Calculated properties

crystal & symmetry & case & functional & remark & result & expt. \\
\hline
RuTeSe & Pmn21, no. 31 & - & evGW@r2SCAN & - & calculated lowest direct bandgap 1.242 eV & - \\
KGaGe & P63/mmc & - & PET-MAD-S 1.6+D3(BJ) (machine-learned potential) & - & volume per atom 27.0 Å³/atom & - \\
Rh2In3Sn & Fmm2, no. 42 & - & BEEF-vdW & - & volume per atom 20.8 Å³/atom & - \\
TiPtAu2 & P4/mmm, no. 123 & - & r2SCAN+SOC & - & calculated band gap 0.00 eV & - \\
Na2SrCdCl6 & Fm-3m, no. 225 & - & r²SCAN & without LO-TO splitting & ω_max(Γ) 302 cm-1 & - \\
Sc2PO & R-3m, no. 166 & - & GGA-PBEsol & - & stiffness matrix element C13 89.20 GPa; stiffness matrix element C33 229.3 GPa; stiffness matrix element C44 104.6 GPa; direction-averaged Drude plasma frequency 4.735 eV; in-plane Drude plasma frequency 4.468 eV; Drude plasma energy ħω_p along the c axis 5.228 eV & - \\
LaPdGe2Si & I4mm, no. 107 & +2% equibiaxial strain in (100), other strain components zero & OFR2 & doubtful & energy relative to the unstrained structure 9.702 meV per atom & - \\
Si6C3SnGe2 & Fmm2 & - & GGA-PBEsol & doubtful: differences from other cells or methods may come from unequal k-meshes, smearings or other settings & highest Gamma-point phonon wavenumber of the calculated cell 696.7 cm-1 & - \\
alpha-PbO & P4/nmm & +1.5% uniaxial strain along [001] & rev-vdW-DF2 & - & calculated lowest direct bandgap 2.226 eV & unstrained PbO (P4/nmm): smallest direct gap 2.84 eV (300 K, optical absorption) \\
RuAgZnSn & F-43m & on the lattice of RuRhZnSn & HSEsol & doubtful: differences from other cells or methods may come from unequal k-meshes, smearings or other settings & lowest optical phonon frequency at Γ (imaginary shown as negative) 152.3 cm-1 & - \\
HfSnS2Te2 & P3m1, no. 156 & - & r²SCAN & doubtful: it includes the strain energy of another functional's geometry & formation energy -0.80 eV atom⁻¹ & - \\
Fe2AlGaGe2 & P4mm, no. 99 & - & SCAN & doubtful: it includes the strain energy of another functional's geometry & ΔE_mix vs. P4/nmm FeAlGe and P4/nmm FeGaGe -1.150 meV per atom & - \\
spinel Ni2GeO4 & - & - & r2SCAN+rVV10 & - & maximum atom-resolved spin moment 1.675 Bohr magnetons & ordered moment 2.2 μB (spinel, for Ni, neutron diffraction) \\
CaMg2NAs & P4/mmm, no. 123 & at the lattice parameters of CaMg2NSb & HSE & - & calculated band gap 0.49 eV & - \\
K2AgIrCl6 & P-3m1, no. 164 & - & LDA & - & lowest optical phonon frequency at Γ (imaginary shown as negative) -27.32 cm-1 & - \\
KLiCdO2 & P3m1, no. 156 & - & LDA & doubtful: it includes the strain energy of another functional's geometry & formation energy -1.52 eV atom⁻¹ & - \\